crystal	space group	case	lab value	theory	remark	result
Ag3AlB8	P6/mmm	-	-	r²SCAN	-	volume 10 Å³/atom
AuIn	P63/mmc	-	-	r²SCAN	-	resistivity at 300 K 12 μΩ cm
MgSn5	P-62m	+0.75% axial strain in the [0001] direction	-	optB88-vdW	-	volume 29 Å³/atom
half-Heusler MgPtSb	F-43m	-	-	GGA-PBEsol	-	density of states within about 0.2 eV of the Fermi level 0.415 states/eV per atom; mean Fermi velocity 8.022 10⁵ m/s
cubic HfO2	-	-	HfO2 (monoclinic, P21/c): smallest direct gap = 5.61 eV (powder, 300 K, diffuse reflectance)	HSE06	-	computed smallest direct gap 5.413 eV
ordered Hf0.8Zr0.2	I4/m	in the unit cell of Sc4Zr	-	GGA-PBEsol	-	resistivity times mean free path, ρλ (along c) 8.328 10⁻¹⁶ Ω m²
CaLaAu4	Imm2	-	-	GGA-PBEsol	-	elastic Debye temperature 141.5 K
Mn2FeSi	F-43m	-	-	PBEsol+SOC	not the ground state; doubtful	density of states within about 0.2 eV of the Fermi level 0.462 states/eV per atom; largest spin moment on one atom 2.646 μB; largest orbital moment on one atom, in size 0.014 μB
In4NAs3	P3m1	pressurized to 4.5 GPa	-	GFN1-xTB (tight binding)	without LO-TO splitting	highest zone-center phonon 446 cm-1
CsRb2KI4	Cmmm	-	-	HSE06	-	longitudinal speed of sound in a polycrystal 2.206 km/s; transverse speed of sound in a polycrystal 1.215 km/s; elastic Debye temperature 108.0 K
Mg2ZnCdPt2O8	Imm2	-	-	GGA-PBEsol	-	bulk modulus 146 GPa
InGeSbI6	P312	-	-	SevenNet-0 (machine-learned potential)	-	volume 45 Å³/atom
SrCa2In2As4	C2/m	-	-	r2SCAN+D3(BJ)	-	electron effective mass 0.32 m_e
ilmenite CdSnO3	-	uniaxial ε_[11-20] = +1.5%, ε⊥ = 0	-	MACE-MPA-0 (machine-learned potential)	-	energy relative to the unstrained cell 2.200 meV/atom; uniaxial stress, positive in tension 3.441 GPa
LiHg2GaTe4	I-42m	-	-	GGA-PBEsol	-	formation energy -0.4 eV/atom
In6PSb5	C222	at 1.5 GPa	-	r²SCAN	-	lowest optical phonon at the zone centre (negative if imaginary) 37.84 cm⁻¹